Computed values

r2SCAN meta-GGA predicts that orthorhombic AuIn2Sn2 in Aea2, No. 41 ((001) in-plane biaxial strain of +1.5%) (remark: doubtful) has a density of electronic states g(E) within roughly 0.2 eV on either side of the Fermi level of 0.414 states/eV per atom.
DFT (PBEsol) gives monoclinic GeNiPtSi in Pm, No. 6 (7.5 GPa) an average volume per atom of 13.4 Å³/atom.
HSE06@PBE gives rhombohedral MgGeO3 (magnesium metagermanate) in R32, No. 155 ((11-20) in-plane biaxial strain of +1.6%) a calculated band-gap energy of 4.64 eV. Measurements on unstrained MgGeO3 (Pbca) find an optical gap of 5.68 eV (polycrystal, 295 K, diffuse reflectance).
r2SCAN meta-GGA gives monoclinic Al2GaInSb4 in Cm, No. 8 a lattice parameter a of 14.69 Å, a lattice constant b of 4.428 Å, a unit-cell edge length c of 7.671 Å, a density ρ of 4.903 g/cm³, an average distance from each atom to its closest neighbor of 2.684 Å and a conventional unit cell angle β of 99.97 °.
DFT (PBEsol) gives GdLaPd4 in F-43m (-2% biaxial strain in the (001) plane) (remark: doubtful) a density of electronic states g(E) within roughly 0.2 eV on either side of the Fermi level of 0.442 states/eV per atom and a spin polarization near the Fermi level of -27.72 %.
MS2 gives tetragonal ordered Hf0.5Zr0.5N in P4/mmm, No. 123 ((001) in-plane biaxial strain of +2%) an average volume per atom of 12.0 Å³/atom.
DFT (PBE) predicts that orthorhombic VWZr in Imma, No. 74 has a lattice parameter a of 5.310 Å, a lattice constant b of 5.325 Å, a unit-cell edge length c of 7.479 Å, a density ρ of 10.24 g/cm³ and an average distance from each atom to its closest neighbor of 2.802 Å.
PBE0 gives beta-Mg3As2 in P-3m1 a calculated band-gap energy of 2.20 eV. Experiment gives Mg3As2 (cubic, Ia-3) a band gap of 2.6 eV.
GW (G0W0 from PBEsol) predicts that beta-carborundum ((001) in-plane biaxial strain of +1%) has a calculated minimum direct band gap of 5.528 eV. As measured, unstrained SiC (cubic, F-43m) has a smallest direct gap of 6.0 eV (300 K).
DFT (PBE) predicts that orthorhombic ordered VSi0.5Ge0.5 in Pmmm, No. 47 has a density ρ of 6.078 g/cm³, an average distance from each atom to its closest neighbor of 2.515 Å, a lattice parameter a of 3.319 Å, a lattice constant b of 3.779 Å, a unit-cell edge length c of 4.413 Å and an average V-site bond length (12 nearest neighbors) of 2.727 Å.
HSE03 predicts that monoclinic NbO6TaV in C2/m, No. 12 has a largest atomic spin magnetic moment of 1.705 μ_B.
SevenNet-0 (machine-learned potential) gives tetragonal Ga2InN4Y in P-42m, No. 111 a K_0 of 124 GPa.